## NaCr$_{2}$O$_{4}$ (space group Pnma)
r2SCAN results
magnetic moment: 0.71 μB per atom

## potassium metathioborate (KBS$_{2}$) (space group R-3c)
r2SCAN results
volume: 24.9 Å³ per atom
experiment: volume 24.41 Å³/atom (diffraction)

## L21 ScCu$_{2}$In
PBE results
calculated band gap: 0.00 eV

## AuCrSe$_{2}$ (space group R3m)
r2SCAN+rVV10 results
density: 8.20 g/cm³
cohesive energy: 3.66 eV/atom

## La$_{2}$Cu$_{3}$Si (space group P6/mmm)
r2SCAN results
formation energy: -0.38 eV per atom

## Cs$_{2}$TlCrF$_{6}$ (space group Fm-3m)
r2SCAN with spin-orbit coupling in second variation results
orbital moment of the most magnetic atom in r2SCAN: -0.028 μB

## Li2AuBi (space group Cmcm)
r2SCAN+rVV10 results
density: 8.42 g/cm³
energy above competing phases: 29 meV/atom
cohesive energy: 2.83 eV/atom
states at Fermi level: 0.05 per eV per atom

## Y$_{2}$CdSeS$_{3}$ (space group R-3m)
r2SCAN+D4 results
magnetic moment: 0.00 μB per atom

## K$_{3}$Gd$_{2}$Cu$_{2}$Mo$_{4}$O$_{20}$ (space group P1)
r2SCAN results
formation energy: -2.17 eV per atom

## CsHgSF (space group P-1)
HSE06 results
volume: 33.3 Å³ per atom

## Ti3Nb3Sn2 (space group R32)
PBE results
volume: 18.4 Å³ per atom

## Cs$_{4}$Li$_{2}$RuP$_{4}$ (space group P-42m)
r2SCAN linear response results
magnon bandwidth by linear response: 61 meV
Curie-Weiss temperature by linear response: -185 K
magnon speed by linear response: 41.2 km/s

## Hf$_{2}$ZrO$_{6}$ (space group P4$_{2}$/nmc)
r2SCAN results
electronic permittivity by r2SCAN: 4.85

## In$_{3}$SbSe$_{3}$ (space group R3m)
optB86b-vdW results
magnetic moment: 0.00 μB per atom

## Hf$_{3}$Ir$_{3}$PbBi$_{2}$ (space group Imm2)
r2SCAN results
magnetic moment: 0.00 μB per atom

## Mg$_{2}$ZnN$_{2}$ (space group I4/mmm)
r2SCAN results
calculated band gap: 0.74 eV